First-principles data

compound, symmetry, system, theory, calculated electronic band gap [eV], experiment
rock-salt indium monoantimonide, Fm-3m, -, LDA, 0.00, "InSb (cubic, F-43m): band gap 0.18 eV (300 K)"
monoclinic AlHg2, P2_1/m, -, PBEsol, 0.00, -
orthorhombic InCd2Ba2, Immm, -, HSEsol, 0.00, -
GeSb2Te4, R3m, -1% biaxial strain in the (0001) plane, r2SCAN+rVV10, 0.25, -
rhombohedral PtSrBaSi, R3m, constrained to the BaSrPtGe lattice, LDA, 0.00, -
HgMg3S4, R3m, -, LDA, 1.10, -
Pd2Sn3, P-3m1, -, HISS, 0.00, -
monoclinic Zr2HfO6, Cm, -, TPSSh, 5.04, -
hcp Ir, P63/mmc, "+3.6% biaxial strain in the (11-20) plane, other dimensions held", r2SCAN, 0.00, "unstrained Ir (phase not stated): band gap 0 eV (metallic, no gap)"
tetragonal Al3Co2Ag, P4/mmm, -, HSE06, 0.00, -
orthorhombic carborundum (SiC), Cmmm, -, LDA, 0.00, "SiC (6H, P63mc): band gap 2.9 eV (300 K, indirect)"
cubic Au4SrSb, F-43m, -, HSE06, 0.00, -
theta-aluminum(III) oxide, -, +2.4% uniaxial deformation along [100], LDA, 4.58, "unstrained Al2O3 (θ, C2/m): band gap 7.4 eV"
CuGa3P2S2, P-4m2, -, HSE12, 2.34, -
tetragonal AlInZnS4, I-4, (100) in-plane biaxial strain of +1.5%, DD-RSH-CAM, 3.85, -
hcp elemental ruthenium, -, +1.5% uniaxial deformation along [11-20], HSE06, 0.00, "unstrained Ru (P63/mmc): band gap 0 eV (a metal, no gap)"
rhombohedral Be3CdSeTe3, R3m, P = 2 GPa, r2SCAN, 2.38, -
hexagonal CoHfP, P-6m2, -, HISS+SOC, 0.00, -
orthorhombic Sc2Se2Te, Immm, -, HSE06, 1.47, -
orthorhombic Ga3PtPd2Zr3Li3, Imm2, -, optB88-vdW, 1.00, -
triclinic calcium pyrovanadate (Ca2V2O7), P-1, -1.5% uniaxial deformation along [010], r2SCAN+D3(BJ), 3.23, "unstrained Ca2V2O7 (P-1): band gap 2.67 eV (powder, UV-visible absorption edge)"
orthorhombic Sn2InPd3, Cmmm, -, HISS, 0.00, -
r-boron nitride, R3m, -, TASK, 5.66, "optical gap 5.95 eV (3-layer polytype, 8 K, micro-photoluminescence)"
Rb4HCl3, Cmmm, at 8 GPa, M11, 9.54, -